Calculated properties

| crystal | space group | system | method | theoretical band gap E<sub>g</sub> [eV] | experimental value |
|---|---|---|---|---|---|
| RuAl<sub>2</sub> | #70 | -1% biaxial strain in the (001) plane | HSE12 | 0.74 | unstrained RuAl2 (Fddd): band gap = 0.3 eV (polycrystal, 95% dense, Arrhenius fit of resistivity above 500 K) |
| YScSe | #129 | on the lattice of YScTe | HSE03 | 0.00 | - |
| In2AlSb2As | P3m1 | - | HSE06 | 0.19 | - |
| silver iron disulfide | #82 | - | AK13 | 0.82 | AgFeS2 (I-42d): band gap = 0.88 eV (nanostructure, optical measurements on nanowire ensembles) |